First-principles data

We ran PBE+U on Li2WCr3O8 in Cmc21 and found that its lattice constant a is 5.975 Å, its lattice constant b is 10.23 Å and its lattice constant c is 9.675 Å.
When Pb3Ge2Si in P3m1 is calculated with GGA-PBE, the lattice constant a is 4.516 Å, the lattice constant c is 11.08 Å, the density is 6.745 g/cm³, the mean distance to the nearest neighbour is 2.755 Å, the shortest distance from Ge to its first shell of neighbours is 2.775 Å and the longest distance from Ge to its first shell of neighbours is 2.793 Å.
We ran PW91 on Zr3HfO8 in P-4m2 (on the lattice of Zr3TiO8) and found that its computed band gap is 4.10 eV.
We ran r²SCAN on CuAl4 in Ccce (at 7.5 GPa) and found that its computed band gap is 0.00 eV.
When ordered TiTa1.5Nb1.5C2 in P3m1 is calculated with optB88-vdW, the volume is 13.8 Å³/atom.
When spinel zinc indate in Fd-3m (-0.5% equibiaxial strain in (001)) is calculated with HSE06@PBE, the computed smallest direct gap is 2.662 eV.
We ran GGA-PBE on Au3AgSn4 in R3 (+1% biaxial strain in the (0001) plane) and found that its volume is 23.0 Å³/atom.
When Mg4ZnO5 in I4/mmm is calculated with MACE-MPA-0 (machine-learned potential), the lowest optical phonon at the zone centre (negative if imaginary) is 125.4 cm⁻¹.
We ran GGA-PBE on HfWO5 in I4mm (at 3 GPa) (remark: doubtful) and found that its volume is 19.2 Å³/atom.
When gallium arsenide in Pa-3 (fixed InAs cell) is calculated with PET-OMAD-S (machine-learned potential), the shear modulus (Hill average) is 26.34 GPa, the Young's modulus (Hill average) is 56.57 GPa, the elastic constant C11 is 59.19 GPa, the elastic constant C12 is 3.61 GPa, the elastic constant C44 is 25.41 GPa and the Poisson's ratio (Hill average) is 0.074. In experiments on unstrained GaAs (F-43m), the shear modulus is 46.6 GPa, the Young's modulus is 124 GPa and the Poisson's ratio is 0.244 (isotropic average of measured elastic constants).
We ran PBE+D3(BJ) on ordered W0.5Mo0.5S1.5Se0.5 in P3m1 and found that its hole mass (harmonic mean over directions) is 0.730 m_e.
We ran GFN1-xTB (tight binding) on SnSi5Ge6 in Cm ([100] axis strained uniaxially by -2.4%) and found that its energy relative to the unstrained cell is 4.757 meV/atom and its uniaxial stress, positive in tension is -2.679 GPa.
We ran GGA-PBEsol on AlB2-type yttrium diboride ([1-100] axis strained uniaxially by -1.5%) and found that its density of states within about 0.2 eV of the Fermi level is 0.332 states/eV per atom, its mean Fermi velocity is 6.054 10⁵ m/s, its energy relative to the unstrained cell is 3.361 meV/atom and its uniaxial stress, positive in tension is -5.676 GPa.
We ran SevenNet-l3i5 (machine-learned potential) on ordered In0.5Al1.5O3 in Cm and found that its energy of formation is -2.51 eV/atom.
When ordered InGa0.5Al0.5O3 in R3 (under biaxial strain of +2.4% in the (0001) plane, other dimensions fixed) is calculated with GGA-PBE, the mean distance to the nearest neighbour is 2.003 Å, the shortest distance from Ga to its first shell of neighbours is 1.991 Å and the longest distance from Ga to its first shell of neighbours is 2.195 Å.
When vacancy-ordered double perovskite Cs2PtCl6 in Fm-3m (-1.5% biaxial strain in the (001) plane) is calculated with GLLB-SC, the mean electron mass is 0.96 m_e.
We ran GGA-PBEsol on NiAl2 in P-3m1 and found that its density of states within about 0.2 eV of the Fermi level is 0.419 states/eV per atom.
When B1 magnesium oxide is calculated with rigid-ion Morse (force field), the shear modulus (Hill average) is 101.0 GPa, the Young's modulus (Hill average) is 252.5 GPa, the elastic constant C11 is 295.4 GPa, the elastic constant C12 is 105.1 GPa, the elastic constant C44 is 105.1 GPa and the Poisson's ratio (Hill average) is 0.250. In the lab, it shows a shear modulus of 130.8 GPa (periclase, single crystal, 298 K, Hill average from single-crystal moduli), a Young's modulus of 320 GPa (cubic), a C11 of 297.1 GPa (single crystal, 298 K, adiabatic), a C12 of 93 GPa (cubic), a C44 of 148 GPa (periclase, single crystal, 298 K) and a Poisson's ratio of 0.185 (isotropic average of measured elastic constants).
We ran GGA-PBEsol on Fe5Ni3 in C2 and found that its net moment is 1.77 μB/atom. Measurements on Fe0.625Ni0.375 (alloy) find a saturation moment per atom of 1.914 μB (2 K, mean moment, mainly fcc).
We ran PET-OMAD-S (machine-learned potential) on Hf2Ti2C3N in R-3m (+3% [0001] uniaxial strain, lateral dimensions fixed) and found that its energy relative to the unstrained cell is 13.29 meV/atom and its uniaxial stress, positive in tension is 12.74 GPa.
We ran r²SCAN on Ta3IrSi4 in Pm and found that its volume is 15.1 Å³/atom.
When ordered Ba0.5Sr0.5ZrO3 in P4/mmm (+2% equibiaxial strain in (001)) is calculated with HSE06@PBE, the computed smallest direct gap is 5.278 eV.
When rhombohedral boron carbide is calculated with LAK, the computed smallest direct gap is 1.989 eV. Measurements on it find a band gap of 2.1 eV (rhombohedral, 298 K, listed as direct).
We ran GGA-PBE on titanium orthosilicate in Cmmm (remark: without LO-TO splitting) and found that its top optical phonon is 827 cm-1.
When a 2D sheet of tin selenide (biaxial in-plane strain ε = +4.5%) is calculated with SevenNet-l3i5 (machine-learned potential), the energy relative to the unstrained cell is 18.74 meV/atom and the mean in-plane stress, positive in tension is 1.264 N/m.
We ran GGA-PBE on Cs2Zn3N2S in P6/mmm and found that its volume is 30.7 Å³/atom.
When a sheet of MoS2 is calculated with PET-MAD-S 1.6+D3(BJ) (machine-learned potential), the lowest optical phonon at the zone centre (negative if imaginary) is 262.0 cm⁻¹.
When YHg in Pm-3m (fixed CaHg cell) is calculated with r²SCAN, the bulk modulus is 60 GPa.
When ordered Ta0.5Nb0.5Ru3 in P4/mmm (under +3.6% shear between [001] and [110]) is calculated with TPSS, the computed band gap is 0.00 eV.
We ran GGA-PBEsol on zinc metasilicate in Cm ([001] axis strained uniaxially by +2%) and found that its longest distance from Si to its first shell of neighbours is 1.872 Å and its mean transverse strain is -0.829 %.
We ran GGA-PBE on wurtzite aluminum arsenide (+3.6% equibiaxial strain in (10-10)) and found that its lowest optical phonon at the zone centre (negative if imaginary) is 75.01 cm⁻¹.
When HfSiC2 in R3m (-1.5% equibiaxial strain in (0001)) is calculated with GGA-PBEsol, the hole mass (harmonic mean over directions) is 1.704 m_e and the mean in-plane stress, positive in tension is -5.556 GPa.